DFT results

Crystal & Space group & Case & Functional & Remark & Result & experimental value \\
\hline
LiBrO$_{4}$ & I$\bar{4}$ & - & r2SCAN+rVV10 & - & calculated density 2.66 g/cm^3; formation energy with respect to competing phases 271 meV per atom; E$_{coh}$ 2.77 eV/atom & - \\
Ca2Ta2O7 & Cmcm & - & r²SCAN & - & atomic volume 13.4 A^3/atom & Ca2Ta2O7 (Fd-3m): volume = 12.67 Å³/atom (diffraction) \\
KCu2NbS4 & Ama2 & - & HSE06 & - & theoretical direct band gap 2.73 eV & - \\
cubic double perovskite Sr$_{2}$CrSbO$_{6}$ & - & - & r2SCAN+U & - & calculated density 6.02 g/cm^3; formation energy with respect to competing phases 8 meV per atom & - \\
Ni$_{7}$(PO$_{4}$)$_{6}$ & P$\bar{1}$ & - & r2SCAN+U & the magnetic order is undecided & magnetic moment per atom 0.27 Bohr magnetons per atom & - \\
Mn3Fe & Immm & double counting: fixed, bands: pbesol, kelvin: 600 & PBEsol+DMFT at 600 K with a fixed double counting, paramagnetic & - & E$_{g}$ (DMFT, paramagnetic) 0.0 eV; local magnetic moment at long times in dynamical mean-field theory 2.69 μB; maximum root-mean-square z component of the instantaneous local moment in DMFT 3.14 μB & - \\
Bi$_{2}$GeTe$_{4}$ & R$\bar{3}$m & - & r2SCAN+rVV10 & - & atomic volume 32.5 A^3/atom & volume = 29.61 Å³/atom (diffraction) \\
Fe$_{3}$Co (112) surface & P4/mmm & - & r²SCAN & - & work function 4.23 eV & - \\